Compound	Space group	Functional	Remark	Volume [Å³/atom]	observed
CaH2	Fm-3m	SevenNet-l3i5 (machine-learned potential)	-	13	CaH2 (Pnma): volume 12.23 Å³/atom (293 K, diffraction)
CrPd3Cu3	P63/m	r2SCAN	not the ground state	14	-
TiNiCo2Al10	I4/mmm	MACE-MPA-0 (machine-learned potential)	-	15	-
Co3RhAs4P4	P1	r2SCAN	-	15	-